DFT results

## CoRuP2 in Pmn21
DFT-r2SCAN results
bulk modulus B<sub>0</sub>: 209 GPa

## Y<sub>4</sub>Cu<sub>33</sub> in P-3m1, (0001) facet
DFT-r2SCAN results
E<sub>surf</sub>: 1.37 J/m2

## InSn2Se2Br in P21/m
r2SCAN+rVV10 results
net magnetic moment μ: 0.00 Bohr magnetons per atom

## Tl₄Y₇UCl₂₈ in P1, gap: HSE06, wavelength: 589, thickness: 500
r2SCAN+rVV10 with independent particles and HSE06's gap results
absorption coefficient at 589 nm: 0.00 per μm
theoretical maximum solar cell efficiency for a film 500 nm thick: 7.6 %
ε<sub>∞</sub> (IPA): 3.46

## Cs<sub>2</sub>Rb<sub>2</sub>PdTe<sub>2</sub>Cl<sub>2</sub> in Pbam
rev-vdW-DF2 results
net magnetic moment μ: 0.00 Bohr magnetons per atom

## KNi<sub>8</sub>Be<sub>4</sub>P<sub>3</sub> in P4/mmm
DFT-r2SCAN results
E<sub>form</sub>: -0.45 eV/atom

## Cu<sub>9</sub>Te in P4/nmm
DFT-r2SCAN results
mass density: 8.44 g cm⁻³
energy relative to competing phases: 34 meV atom⁻¹
energy of cohesion: 3.72 eV/atom
N(E<sub>F</sub>): 0.30 per eV per atom

## ordered Hf<sub>0.25</sub>Ti<sub>0.75</sub>SiO<sub>4</sub> in P-4m2
DFT-HSE06 results
calculated E<sub>g</sub> (with SOC): 4.29 eV

## LuRu2P2 in I4/mmm
DFT-r2SCAN results
net magnetic moment μ: 0.00 Bohr magnetons per atom

## KMg<sub>12</sub>O<sub>10</sub>F<sub>5</sub> in P4/mmm
DFT-HSE06 results
calculated band-gap energy: 6.19 eV

## YNi<sub>3</sub> in P3m1
DFT-r2SCAN results
calculated band-gap energy: 0.00 eV

## Ca<sub>4</sub>ZnO<sub>5</sub> in I4/m
DFT-r2SCAN results
mass density: 3.92 g cm⁻³
energy relative to competing phases: 65 meV atom⁻¹
energy of cohesion: 5.24 eV/atom

## Ca<sub>3</sub>Ni<sub>20</sub>Ge<sub>6</sub> in Fm-3m
DFT-r2SCAN results
mass density: 7.47 g cm⁻³
energy of cohesion: 4.36 eV/atom
N(E<sub>F</sub>): 0.637 per eV per atom

## TlAsF<sub>6</sub> in R-3m
DFT-r2SCAN results
E<sub>form</sub>: -2.33 eV/atom

## Hf<sub>2</sub>GaB<sub>2</sub>Bi in Imm2
DFT-PBEsol results
bulk modulus B<sub>0</sub>: 119 GPa

## Hf2Ru5Ga2 in P-3m1, (01-16) surface
DFT-r2SCAN results
work function: 4.47 eV

## Pd<sub>2</sub>Bi in P6<sub>3</sub>/mmc, (10-10) facet
r2SCAN+rVV10 results
remark: perhaps lowered by a distortion
E<sub>surf</sub>: 0.93 J/m2

## Sr3SnSeS3 in R3m
DFT-r2SCAN results
volume per atom: 28.5 Å³/atom

## WTeSe in P-6m2, (11-28) facet
r2SCAN+rVV10 results
E<sub>surf</sub>: 0.89 J/m2

## Al<sub>3</sub>MoO<sub>6</sub> in R3, start: HSE06
DFT (HSE06) results
E<sub>g</sub> (HSE06 starting point for G₀W₀): 3.87 eV

## ScTi5N3 in P2/m
DFT-r2SCAN results
volume per atom: 12.8 Å³/atom

## Sn<sub>2</sub>Nb<sub>2</sub>O<sub>7</sub> in C2
DFT-r2SCAN results
E<sub>form</sub>: -2.29 eV/atom

## NbRh<sub>5</sub>P in P4/mmm
DFT-r2SCAN results
calculated band-gap energy: 0.00 eV

## ZnGaAlGeN<sub>4</sub> in P2<sub>1</sub>, (10-2) facet
DFT-r2SCAN results
E<sub>surf</sub>: 1.91 J/m2

## Cs2MgGeTe2Se2 in P-421m, (110) surface
r2SCAN+rVV10 results
IE (semilocal DFT): 3.21 eV
CBM depth below vacuum (semi-local functional): 1.64 eV

## ErMo<sub>15</sub>C<sub>8</sub> in P1
DFT-PBEsol results
E<sub>form</sub>: -0.19 eV/atom

## LuBi<sub>3</sub>O<sub>6</sub> in R-3
DD-r2SCANH with spin-orbit coupling results
calculated band-gap energy: 3.71 eV

## RuNbO<sub>4</sub> in Pbcn
DFT-r2SCAN results
E<sub>form</sub>: -2.08 eV/atom

## Mg3Ni2Al in Fd-3m
DFT-r2SCAN results
volume per atom: 15.6 Å³/atom

## K<sub>2</sub>Ca(HF<sub>2</sub>)<sub>4</sub> in P4/nnc
a hybrid's calculation of manganese's light (HSE06 ΔSCF on r2SCAN+U's structure, scaled to measurement) results
luminescence energy of divalent manganese: 2.23 eV

## Sc<sub>2</sub>HfN<sub>3</sub> in I4/mmm, (001) facet
DFT-r2SCAN results
E<sub>surf</sub>: 1.53 J/m2

## BaPbAl4O2(BO3)4 in P-1
DFT-r2SCAN results
area-weighted mean surface energy from the Wulff construction: 0.44 J/m2
surface area fraction of the dominant form on the equilibrium crystal shape: 40 %
equilibrium morphology flatness: 1.48
elongation ratio of the Wulff shape: 2.77
equilibrium morphology sphericity: 0.75
E<sub>f</sub> of a 5 nm nanoparticle: -2.780 eV/atom